Compound & Symmetry & expt. & Theory & Remark & Result \\
\hline
β-cristobalite O2Si & No. 227 & O2Si (amorphous): Young's modulus 73 GPa (bulk); O2Si (amorphous, vitreous): shear modulus 31.5 GPa & PET-MAD-S 1.6 (machine-learned potential) & - & shear modulus (Hill average) 53.72 GPa; Young's modulus (Hill average) 143.8 GPa; elastic constant C11 186.2 GPa; elastic constant C12 128.6 GPa; elastic constant C44 81.42 GPa \\
zinc-blende CdO & - & - & SevenNet-0+D3(BJ) (machine-learned potential) & - & shear modulus (Hill average) 15.64 GPa; Young's modulus (Hill average) 44.51 GPa; elastic constant C11 105.0 GPa; elastic constant C12 91.14 GPa; elastic constant C44 26.69 GPa \\
HgS5Zn4 & No. 119 & - & Stillinger-Weber (force field) & - & shear modulus (Hill average) 20.71 GPa; Young's modulus (Hill average) 56.88 GPa; elastic constant C11 104.0 GPa; elastic constant C12 55.28 GPa; elastic constant C13 62.92 GPa; elastic constant C33 102.2 GPa \\
CdO6Si2Zn & No. 146 & - & SevenNet-l3i5 (machine-learned potential) & - & shear modulus (Hill average) 57.53 GPa; Young's modulus (Hill average) 148.4 GPa; elastic constant C11 334.0 GPa; elastic constant C12 135.5 GPa; elastic constant C13 42.22 GPa; elastic constant C33 121.5 GPa \\
AsIn2P & No. 11 & - & PET-MAD-S 1.6 (machine-learned potential) & - & shear modulus (Hill average) 27.58 GPa; Young's modulus (Hill average) 70.75 GPa; Poisson's ratio (Hill average) 0.283; Vickers hardness (empirical estimate) 4.165 GPa; longitudinal speed of sound in a polycrystal 4.223 km/s; transverse speed of sound in a polycrystal 2.324 km/s \\
As2In3P & No. 36 & - & GFN1-xTB (tight binding) & - & shear modulus (Hill average) 17.90 GPa; Young's modulus (Hill average) 48.69 GPa; Poisson's ratio (Hill average) 0.360; Vickers hardness (empirical estimate) 2.703 GPa; longitudinal speed of sound in a polycrystal 3.931 km/s; transverse speed of sound in a polycrystal 1.840 km/s \\
L21 AlFe2Nb & - & - & PBE & - & shear modulus (Hill average) 128.1 GPa; Young's modulus (Hill average) 320.0 GPa; elastic constant C11 382.5 GPa; elastic constant C12 127.0 GPa; elastic constant C44 128.4 GPa \\
Se8Ta3 & No. 148 & - & MACE-MPA-0 (machine-learned potential) & - & shear modulus (Hill average) 23.14 GPa; Young's modulus (Hill average) 56.51 GPa; elastic constant C11 64.36 GPa; elastic constant C12 24.33 GPa; elastic constant C13 19.20 GPa; elastic constant C33 51.96 GPa \\
Ag2YInSe4 & I-4 & - & SevenNet-l3i5 (machine-learned potential) & - & shear modulus (Hill average) 9.19 GPa; Young's modulus (Hill average) 25.74 GPa; elastic constant C11 50.14 GPa; elastic constant C12 38.56 GPa; elastic constant C13 39.98 GPa; elastic constant C33 52.57 GPa \\
CdMgO6Zn4 & No. 8 & - & SevenNet-l3i5 (machine-learned potential) & - & shear modulus (Hill average) 34.96 GPa; Young's modulus (Hill average) 95.58 GPa; Poisson's ratio (Hill average) 0.367; longitudinal speed of sound in a polycrystal 5.643 km/s; transverse speed of sound in a polycrystal 2.586 km/s; elastic Debye temperature 368.2 K \\
InN2Sc & No. 123 & - & PBE+D3(BJ)-ATM & - & shear modulus (Hill average) 118.9 GPa; Young's modulus (Hill average) 294.6 GPa; elastic constant C11 372.0 GPa; elastic constant C12 77.49 GPa; elastic constant C13 122.3 GPa \\
half-Heusler TiNiSn & F-43m & shear modulus 67.5 GPa (half-Heusler, isotropic polycrystal, printed as c44, RUS), Young's modulus 171.6 GPa (half-Heusler, polycrystal, hot-pressed, RUS) & LDA & - & shear modulus (Hill average) 80.58 GPa; Young's modulus (Hill average) 206.7 GPa; elastic constant C11 274.7 GPa; elastic constant C12 100.0 GPa; elastic constant C44 76.37 GPa \\
HfN6Ti5 & No. 2 & - & MACE-MPA-0 (machine-learned potential) & - & shear modulus (Hill average) 150.4 GPa; Young's modulus (Hill average) 375.7 GPa; Poisson's ratio (Hill average) 0.249; longitudinal speed of sound in a polycrystal 8.037 km/s; transverse speed of sound in a polycrystal 4.648 km/s; elastic Debye temperature 713.6 K \\
La2Au2GeIn & P3m1 & - & PET-MAD-S 1.6 (machine-learned potential) & - & shear modulus (Hill average) 24.26 GPa; Young's modulus (Hill average) 65.49 GPa; elastic constant C11 115.5 GPa; elastic constant C12 76.06 GPa; elastic constant C13 58.53 GPa; elastic constant C33 72.34 GPa \\
AlLa2LuO6 & No. 148 & - & SevenNet-0+D3(BJ) (machine-learned potential) & - & shear modulus (Hill average) 56.07 GPa; Young's modulus (Hill average) 150.7 GPa; elastic constant C11 268.7 GPa; elastic constant C12 132.1 GPa; elastic constant C13 98.77 GPa; elastic constant C33 254.2 GPa \\
As2Ga4PSb & No. 38 & - & SevenNet-l3i5+D3(BJ) (machine-learned potential) & - & shear modulus (Hill average) 28.44 GPa; Young's modulus (Hill average) 74.46 GPa; Poisson's ratio (Hill average) 0.309; Vickers hardness (empirical estimate) 4.295 GPa; longitudinal speed of sound in a polycrystal 4.468 km/s; transverse speed of sound in a polycrystal 2.349 km/s \\
Ru2Co3Ni3 & P-4m2 & - & PET-OMat-S (machine-learned potential) & - & shear modulus (Hill average) 93.35 GPa; Young's modulus (Hill average) 237.2 GPa; elastic constant C11 240.0 GPa; elastic constant C12 129.1 GPa; elastic constant C13 139.8 GPa; elastic constant C33 252.9 GPa \\
hcp Ru & - & shear modulus 170 GPa (hcp, 298 K, annealed), Young's modulus 414 GPa (static), C11 563 GPa (hcp, 300 K), C12 187.8 GPa (hcp, single crystal, 298 K), C13 168.2 GPa (hcp, single crystal, 298 K), C33 624 GPa & GFN1-xTB (tight binding) & - & shear modulus (Hill average) 146.6 GPa; Young's modulus (Hill average) 358.6 GPa; elastic constant C11 411.6 GPa; elastic constant C12 114.9 GPa; elastic constant C13 106.6 GPa; elastic constant C33 468.8 GPa \\
AlAs3Ga2 & No. 119 & - & GFN1-xTB (tight binding) & - & shear modulus (Hill average) 28.71 GPa; Young's modulus (Hill average) 74.15 GPa; Poisson's ratio (Hill average) 0.291; Vickers hardness (empirical estimate) 4.335 GPa; longitudinal speed of sound in a polycrystal 4.573 km/s; transverse speed of sound in a polycrystal 2.481 km/s \\
GeSiTiZr & No. 6 & - & PET-OMAD-S (machine-learned potential) & - & shear modulus (Hill average) 81.14 GPa; Young's modulus (Hill average) 202.2 GPa; Poisson's ratio (Hill average) 0.246; longitudinal speed of sound in a polycrystal 6.317 km/s; transverse speed of sound in a polycrystal 3.666 km/s; elastic Debye temperature 475.8 K \\
Pb2SSe & No. 166 & - & PET-OMat-S (machine-learned potential) & - & shear modulus (Hill average) 24.32 GPa; Young's modulus (Hill average) 62.45 GPa; elastic constant C11 79.47 GPa; elastic constant C12 27.16 GPa; elastic constant C13 38.28 GPa; elastic constant C33 66.81 GPa \\
As2In4NP & No. 8 & - & LDA & doubtful & shear modulus (Hill average) 27.35 GPa; Young's modulus (Hill average) 72.64 GPa; Poisson's ratio (Hill average) 0.328; Vickers hardness (empirical estimate) 4.130 GPa; longitudinal speed of sound in a polycrystal 4.309 km/s; transverse speed of sound in a polycrystal 2.180 km/s \\
Ag2Co3 & No. 166 & - & MACE-MPA-0 (machine-learned potential) & - & shear modulus (Hill average) 41.01 GPa; Young's modulus (Hill average) 111.0 GPa; elastic constant C11 240.4 GPa; elastic constant C12 117.2 GPa; elastic constant C13 63.41 GPa; elastic constant C33 191.1 GPa \\
NiPt2Re & No. 123 & - & PET-OMat-S (machine-learned potential) & - & shear modulus (Hill average) 77.86 GPa; Young's modulus (Hill average) 213.9 GPa; elastic constant C11 333.9 GPa; elastic constant C12 266.5 GPa; elastic constant C13 239.7 GPa; elastic constant C33 379.5 GPa \\